First-principles data

Q: What does r²SCAN give for oxygen replacing nitrogen in Ge$_3$N$_4$ (#220) (site fraction 1/16)?
A: The a-axis length is 6.847 Å, the ⟨d⟩ from the doped site to its 3 NNs is 1.928 Å and the ΔV$_{atom}$/V$_{atom}$ is 1.857 %.

Q: What does GGA-PBE give for SiO$_2$ (#9)?
A: The a-axis length is 5.102 Å, the lattice constant b is 8.784 Å, the unit cell dimension c is 8.421 Å, the density ρ is 2.116 g/cm^3, the average nearest-neighbour interatomic distance is 1.622 Å and the conventional unit cell angle β is 91.39 °.
Measurements on SiO2 (Cc) find a = 18.49, b = 4.991 Å (single crystal, single-crystal X-ray diffraction, on the paper's own axes) and a density of 2.27 g/cm³ (low tridymite (monoclinic), 293 K).